Computed values

| crystal | space group | case | measured | theory | result |
|---|---|---|---|---|---|
| tetragonal ordered RuRh2In2.5Ga0.5 | #107 | +3% [110] uniaxial strain | - | LDA+SOC | DOS near EF (about ±0.4 eV) 0.462 states/eV per atom |
| monoclinic Sr3La3AlGa2Si3 | #5 | - | - | r2SCAN+SOC | DOS near EF (about ±0.4 eV) 0.526 states/eV per atom |
| Au2Mn | C2/m | - | Au2Mn (I4/mmm): ordered moment = 3.5 μB (for Mn) | BEEF-vdW | DOS near EF (about ±0.4 eV) 0.367 states/eV per atom; near-EF spin polarization -16.74 %; maximum local spin moment 3.985 Bohr magnetons |
| MgIn2Sc3Cu6 | Immm | - | - | optB88-vdW | DOS near EF (about ±0.4 eV) 0.488 states/eV per atom |